Calculated properties

1. AgCo₃Ca₂ (R3̄m): r²SCAN mass per unit volume 5.816 g/cc, mean nearest-neighbor separation 2.726 Å, lattice parameter along the a axis 5.057 Å, c lattice constant 14.11 Å, mean distance between the silver site and the 12 closest atoms 2.884 Å
2. fcc Ca, -1.5% uniaxial strain along [111]: PBEsol D(E) averaged from about 0.2 eV below to about 0.2 eV above EF 1.239 states/eV per atom, mean carrier speed at the Fermi energy 3.483 10⁵ m/s, orientationally averaged unscreened plasma frequency 3.934 eV, intraband plasma energy for polarisation parallel to the basal plane 4.026 eV, ωp ∥ c 3.744 eV, bulk resistivity × MFP, directional mean 12.74 10⁻¹⁶ Ω m²
3. RbCs₃Se₂ (P4̄m2): RS-DDH+SOC calculated direct band gap 3.537 eV
4. Y₄GeO₈ (C2/m): MACE-MPA-0 (machine-learned potential) frequency of the lowest Γ-point optical mode (negative values denote imaginary frequencies) -198.6 1/cm
5. Al6BAs7 (R3m): r²SCAN (remark: without LO-TO splitting) highest phonon wavenumber at q = 0 (without LO–TO splitting) 630 1/cm
6. ScInO₃ (R3c), on the lattice of YScO3: SOGGA calculated energy band gap 2.49 eV
7. VMoS4 (Pm), on the lattice of ZrMoS4: rVV10 D(E) averaged from about 0.2 eV below to about 0.2 eV above EF 0.586 states/eV per atom
8. bct Si (I4/mmm), +1.5% uniaxial strain along [001], other dimensions held: HSE06 calculated energy band gap 0.75 eV; vs observed: unstrained Si (cubic, Fd-3m): band gap 1.12 eV (298 K)
9. BeCa₂N₂ (I4/mmm): HSE06 calculated energy band gap 2.00 eV
10. LaCuSb (P-6m2): PBEsol incompressibility 82 GPa
11. AuRbC₂ (P4/mmm), -3% uniaxial strain along [001]: vdW-DF-cx calculated energy band gap 1.72 eV
12. In₂ScN₃ (P3̄m1): PBEsol on HSE06 bands + spin-orbit coupling in-plane (ab) hole mobility at 300 K 161.1 cm² V⁻¹ s⁻¹, μh along c at 300 K 46.14 cm² V⁻¹ s⁻¹, mean in-plane hole mobility at 300 K (plane of strain) 161.1 cm² V⁻¹ s⁻¹, 300 K hole mobility in the direction normal to the strained plane 46.14 cm² V⁻¹ s⁻¹
13. Hg₃MgS₄ (P3m1), +4.5% shear strain between [1-100] and [0001]: r²SCAN (remark: without LO-TO splitting) highest phonon wavenumber at q = 0 (without LO–TO splitting) 346 1/cm
14. TiSi₃C₄ (P4̄m2): GFN1-xTB (tight binding) average volume per atom 11.3 Å³ per atom
15. CaCu2SiS2Se2 (Fmm2): PET-OMAD-S (machine-learned potential) ΔEf -0.80 eV/atom
16. BiSbV2O8 (P2), +4.5% biaxial strain in the (100) plane: r²SCAN longest V bond length in the first coordination shell 1.752 Å
17. wurtzite BP, -2.4% uniaxial strain along [0001]: HSE06 calculated direct band gap 3.516 eV; vs observed: BP (F-43m): smallest direct gap 4.25 eV (film, photo- and electroreflectance)
18. Sn₃SiGe₄ (Pmm2), at 1.5 GPa: PBEsol frequency of the lowest Γ-point optical mode (negative values denote imaginary frequencies) 33.42 1/cm
19. Mg₂Si₂P₃As (C2): LDA electron band mass 0.34 mₑ
20. chalcostibite CuSbS₂: r²SCAN frequency of the lowest Γ-point optical mode (negative values denote imaginary frequencies) 35.18 1/cm, orientation-averaged phonon thermal conductivity at 300 K 3.156 W/m-K, directionally averaged lattice thermal conductivity at 300 K without isotope scattering 3.165 W/m-K; vs observed: thermal conductivity 1.5 W/(m K) (300 K)
21. GaYMgO₄ (Imma): evGW0@r2SCAN calculated energy band gap 5.00 eV
22. Pt₈Co (I4/mmm), at 5 GPa: PBEsol (remark: doubtful: two programs disagree under PBEsol) D(E) averaged from about 0.2 eV below to about 0.2 eV above EF 1.343 states/eV per atom
23. cubic Li₃Sb, +2.4% shear strain between [110] and [001]: HSE06 mean nearest-neighbor separation 2.787 Å, minimum first-shell coordination distance d_min of Sb 2.786 Å, longest Sb bond length in the first coordination shell 2.856 Å
24. InSc₂YN₄ (I4/mmm): LDA (remark: doubtful: it includes the strain energy of another functional's geometry) ΔEf -1.80 eV/atom
25. Co₂Ca₂BSi (Immm), -2% biaxial strain in the (100) plane: PBEsol frequency of the lowest Γ-point optical mode (negative values denote imaginary frequencies) 100.2 1/cm
26. Ti2Ge (I4/mcm): vdW-DF-cx (remark: doubtful: it includes the strain energy of another functional's geometry) ΔEf -0.60 eV/atom
27. GaYTe₂ (Amm2): PBEsol ΔEf -1.02 eV/atom
28. Zn₂Ag₂TeO₆ (C2/m), at 8 GPa: PBEsol average volume per atom 12.2 Å³ per atom
29. YCu (P63/mmc), on the lattice of YPt: PBEsol (remark: without LO-TO splitting) highest phonon wavenumber at q = 0 (without LO–TO splitting) 148 1/cm
30. Au₂CdF₈ (C2/m), on the lattice of MgAu2F8: HSE06 calculated direct band gap 3.816 eV
31. Sr2SiAl7 (P-4m2): SevenNet-0 (machine-learned potential) ΔEf -0.23 eV/atom
32. MgCdSe2 (P4/mmm): vdW-DF3-opt2 average volume per atom 21.7 Å³ per atom